DFT results

When orthorhombic O$_{4}$SnTi (space group #31) is calculated with DFT-PBE, the volume is 12 Å³ per atom. When N2OSi2 (Cmc21) is measured, the volume is 11.81 Å³/atom (diffraction). When sinoite (N$_{2}$OSi$_{2}$) is calculated with DFT-PBE, the volume is 12 Å³ per atom. We ran DFT-PBEsol on Ta3Si4C5Ge2 (space group Cm) and found that its volume is 12 Å³ per atom. We ran PBEsol+D3(BJ) on monoclinic As$_{3}$Ga$_{2}$In$_{2}$Sb (space group #6) (ε$_{biax}$ = +1% in the (001) plane) and found that its volume is 26 Å³ per atom. When trigonal Cd$_{7}$MgS$_{6}$Se$_{2}$ (space group #156) is calculated with PET-MAD-S 1.6 (machine-learned potential), the volume is 26 Å³ per atom. We ran DFT-PBEsol on Si3GeO8 (space group R-3) (-1.5% biaxial strain in the (0001) plane) and found that its volume is 8 Å³ per atom. When tetragonal S$_{4}$SnTi (space group #82) (under uniaxial strain of +3% in the [001] direction) is calculated with DFT-PBEsol, the volume is 25 Å³ per atom. We ran MACE-MPA-0 (machine-learned potential) on monoclinic Au$_{2}$CuSn$_{3}$ (space group #12) (under uniaxial strain of +1% in the [010] direction) and found that its volume is 22 Å³ per atom. We ran PET-MAD-S 1.6 (machine-learned potential) on NaCl-type CaSe and found that its volume is 26 Å³ per atom. We ran PET-MAD-S 1.6 (machine-learned potential) on SnSi7C8 (space group P3m1) (-2.4% biaxial strain in the (0001) plane) and found that its volume is 11 Å³ per atom. We ran PET-OMat-S (machine-learned potential) on monoclinic Nb$_{2}$O$_{8}$VW (space group #6) (under uniaxial strain of -3% in the [100] direction) (remark: doubtful: it relaxed to a cell whose proportions differ from the given one's by over 8%) and found that its volume is 12 Å³ per atom. We ran DFT (LDA) on InAlP2 (space group R3m) and found that its volume is 22 Å³ per atom. We ran r2SCAN+rVV10 on orthorhombic SiTi (space group #65) and found that its volume is 14 Å³ per atom. As measured, BiO6Pb2V (Pc) has a volume of 16.36 Å³/atom (diffraction). When tetragonal BiO$_{6}$Pb$_{2}$V (space group #123) is calculated with MACE-MPA-0 (machine-learned potential) (remark: not the ground state), the volume is 15 Å³ per atom. In experiments on unstrained CsAgF3 (I4/mcm), the volume is 17.94 Å³/atom (diffraction). When CsAgF3 (space group I4/mcm) (+0.8% biaxial strain in the (001) plane) is calculated with DFT-r2SCAN, the volume is 18 Å³ per atom. When AgGaTe2 (I-42d) is measured, the volume is 29.51 Å³/atom (diffraction). When AgGaTe2 (space group R3m) is calculated with DFT-PBE, the volume is 32 Å³ per atom. When monoclinic Ag$_{2}$GaInO$_{4}$ (space group #12) is calculated with r2SCAN+D3(BJ)-ATM, the volume is 13 Å³ per atom. When tetragonal As$_{4}$MnNa$_{7}$ (space group #111) (at a pressure of 1 GPa) is calculated with DFT-PBE, the volume is 26 Å³ per atom. We ran PET-OMat-S+D3(BJ) (machine-learned potential) on monoclinic H$_{4}$MgO$_{4}$Zn (space group #12) and found that its volume is 8 Å³ per atom. In the lab, InMg (P4/mmm) shows a volume of 23.03 Å³/atom (diffraction). We ran DFT-PBE on L10 InMg and found that its volume is 24 Å³ per atom. When tetragonal Hf$_{2}$Se$_{8}$SnZr (space group #121) is calculated with DFT-r2SCAN, the volume is 24 Å³ per atom. We ran PET-MAD-S 1.6 (machine-learned potential) on orthorhombic Hf$_{2}$KO$_{6}$Sc (space group #38) (at a pressure of 7.5 GPa) and found that its volume is 13 Å³ per atom. We ran DFT-PBE on tetragonal Al$_{2}$CoRh (space group #123) (under uniaxial strain of +1.5% in the [100] direction) and found that its volume is 13 Å³ per atom. We ran PET-OMAD-S+D3(BJ) (machine-learned potential) on trigonal GaInSb$_{2}$ (space group #156) (under uniaxial strain of -3% in the [0001] direction) and found that its volume is 30 Å³ per atom.